DFT results

## C1 W1 Zr1 in P3m1, no. 156
DFT-PBE results
basal-plane ρλ: 50.33 10⁻¹⁶ Ω m²
c-axis resistivity–mean free path product: 47.69 10⁻¹⁶ Ω m²

## L12 ZrIr3
DFT-PBEsol results
elastic constant C44: 220.5 GPa
ν_VRH: 0.266
speed of sound (longitudinal, polycrystalline): 5.358 km/s
transverse wave speed c_T in a polycrystalline solid: 3.026 km/s
Debye temperature (elastic): 404.3 K

## Al1 Cu1 Pt2 in P3m1, no. 156
DFT-r2SCAN results
orientation-averaged ρλ product: 12.68 10⁻¹⁶ Ω m²
basal-plane ρλ: 9.634 10⁻¹⁶ Ω m²
c-axis resistivity–mean free path product: 34.42 10⁻¹⁶ Ω m²
ν_VRH: 0.335
speed of sound (longitudinal, polycrystalline): 4.572 km/s
transverse wave speed c_T in a polycrystalline solid: 2.275 km/s

## rutile tin(IV) oxide in P42/mnm, no. 136, biaxially strained by -1.5% in the (001) plane
DFT-PBEsol results
unit-cell parameter a: 4.699 Å
lattice constant c: 3.250 Å
mass per unit volume: 6.975 g cm⁻³
mean NN distance: 2.037 Å
d_min(Sn–first shell): 2.037 Å
largest Sn–ligand distance in the first coordination shell: 2.072 Å
experiment: unstrained SnO2 (tetragonal, P42/mnm): a = 4.737, c = 3.185 Å, density = 7 g/cm³

## C1 Mo1 Nb1 Si1 in P3m1, no. 156
AM05 results
volume per atom: 12.9 Å3/atom

## Ti2InC in P63/mmc
DFT-PBEsol results
electron-phonon resistivity at 300 K: 11.7 micro-ohm cm
experiment: resistivity = 20 μΩ cm (polycrystal, 295 K)

## Hf3 O8 Sn1 in Immm, no. 71
r2SCAN+rVV10 results
hole conductivity effective mass (directional harmonic mean): 1.811 m0

## C1 Hf1 Nb1 in R3m, no. 160
DFT-r2SCAN results
mass per unit volume: 10.33 g cm⁻³
mean NN distance: 2.211 Å
unit-cell parameter a: 3.213 Å
lattice constant c: 15.29 Å
average nearest-neighbor distance at the 3-coordinate Hf site: 2.264 Å

## Ge1 Pd2 Si1 in Pmm2, no. 25
DFT-PBEsol results
lowest ω_opt(Γ) (< 0 if imaginary): 111.1 cm-1
λ_e-ph: 0.286
conduction-electron mean free path at 300 K: 13.11 nm

## AlB2-type zirconium boride
DFT-PBEsol results
elastic constant C33: 453.9 GPa
elastic constant C44: 266.4 GPa
direction-averaged ω_p: 4.465 eV
ω_p (basal plane): 4.539 eV
ω_p ∥ c: 4.313 eV
orientation-averaged ρλ product: 22.69 10⁻¹⁶ Ω m²
experiment: C33 = 436.1 GPa (single crystal, 300 K), C44 = 248 GPa (hexagonal)

## Ba1 Sn1 in Cmcm, no. 63
DFT (LDA) results
volume per atom: 36.9 Å3/atom
experiment: volume = 38.53 Å³/atom (diffraction)

## Si4 V1 W1 in Cmmm, no. 65
DFT-PBE results
calculated E_gap: 0.00 eV

## Ruddlesden-Popper Ba2SnO4 in I4/mmm
rigid-ion Morse (force field) results
volume per atom: 16.4 Å3/atom
experiment: volume = 16.17 Å³/atom (diffraction)

## Al1 Cu2 Zr1 in Fm-3m, no. 225, using the ZrCu2In cell parameters
DFT-r2SCAN results
density of states within about 0.2 eV of the Fermi energy: 0.318 states/eV per atom
average band velocity magnitude at E_F: 7.291 10⁵ m/s

## molybdenum in Im-3m, no. 229
RPBE results
density of states within about 0.4 eV of the Fermi energy: 0.634 states/eV per atom

## 3C-SiC in F-43m, +2.4% uniaxial strain along [110]
DFT-PBE results
hole conductivity effective mass (directional harmonic mean): 0.493 m0
E_strain: 8.258 meV/atom
stress along the uniaxial loading direction (positive for tension): 10.36 GPa
experiment: unstrained SiC (3C, F-43m): hole mass = 0.45 m_e

## B2 MgY in Pm-3m, +1.6% uniaxial strain along [110]
CHGNet 0.3.0 (machine-learned potential) results
lowest ω_opt(Γ) (< 0 if imaginary): 150.4 cm-1

## L12 Ni3Ge, P = 8 GPa
DFT-PBEsol results
unit-cell parameter a: 3.486 Å
mass per unit volume: 9.753 g cm⁻³
mean NN distance: 2.465 Å
d_min(Ni–first shell): 2.465 Å
largest Ni–ligand distance in the first coordination shell: 2.465 Å
ΔV/V_0: -3.315 %
experiment: Ni3Ge (Cu3Au type, Pm-3m) at ambient pressure: a = 3.567 Å

## TaNbC2 in P-3m1
DFT-PBEsol results
volume per atom: 11.6 Å3/atom

## InBPSb in R3m
LDA+SOC results
remark: doubtful: the gap is so narrow that the bands may be inverted
conduction-band effective mass: 0.33 m0

## Cs1 Na1 S1 in P4/nmm, no. 129
DFT (LDA) results
volume per atom: 27.6 Å3/atom
experiment: volume = 30.43 Å³/atom (diffraction)

## TiAg2Al in P4mm
DFT-r2SCAN results
lowest ω_opt(Γ) (< 0 if imaginary): 87.79 cm-1
basal-plane ρ_e-ph at 300 K: 15.63 micro-ohm cm
phonon resistivity ρ_ph parallel to c at T = 300 K: 18.92 micro-ohm cm
λ_e-ph: 0.302
conduction-electron mean free path at 300 K: 8.289 nm

## A15 Zr3Au
PET-OMAD-S (machine-learned potential) results
bulk modulus: 118 GPa

## Na1 O2 Tl1 in R-3m, no. 166, P = 4.5 GPa
DFT-PBEsol results
conduction-band effective mass: 0.23 m0

## K7 Na1 O4 in P-43m, no. 215
PET-OMAD-S (machine-learned potential) results
volume per atom: 20.4 Å3/atom

## Mo3 Nb1 in P2/m, no. 10
DFT (LDA) results
volume per atom: 15.6 Å3/atom

## boron nitride in F-43m, no. 216
PW91 results
conduction-band effective mass: 0.39 m0

## C1 N1 Nb4 Ru2 in P-3m1, no. 164
PET-MAD-S 1.6 (machine-learned potential) results
remark: without LO-TO splitting
top zone-centre optical mode: 591 cm-1

## Cd1 Pb2 S1 Te2 in P-3m1, no. 164
DFT (LDA) results
remark: doubtful: it includes the strain energy of another functional's geometry
formation energy: -0.39 eV/atom

## Al3 As2 Sb1 in I-4m2, no. 119
DFT-PBEsol results
remark: doubtful
mean electronic dielectric constant ε_∞: 10.72
average lattice thermal conductivity at 300 K: 31.68 W m⁻¹ K⁻¹
κ_lat ⊥ c at 300 K: 36.49 W m⁻¹ K⁻¹
isotropic average of the lattice thermal conductivity tensor at 300 K in the absence of isotopic disorder: 32.09 W m⁻¹ K⁻¹
zero-frequency electronic refractive index (directional average): 3.274

## niobium(III) nitride in I41md, no. 109
PET-OMAD-S (machine-learned potential) results
G_H: 184.1 GPa
VRH-averaged elastic modulus E: 457.0 GPa
elastic constant C11: 582.4 GPa
elastic constant C12: 171.3 GPa
elastic constant C13: 152.3 GPa
elastic constant C33: 534.5 GPa
experiment: NbN (hexagonal): Young's modulus = 480 GPa; NbN (phase not stated): shear modulus = 156 GPa (isotropic average)

## Al1 N3 Y2 in P-3m1, no. 164
PBE+rVV10L results
volume per atom: 12.5 Å3/atom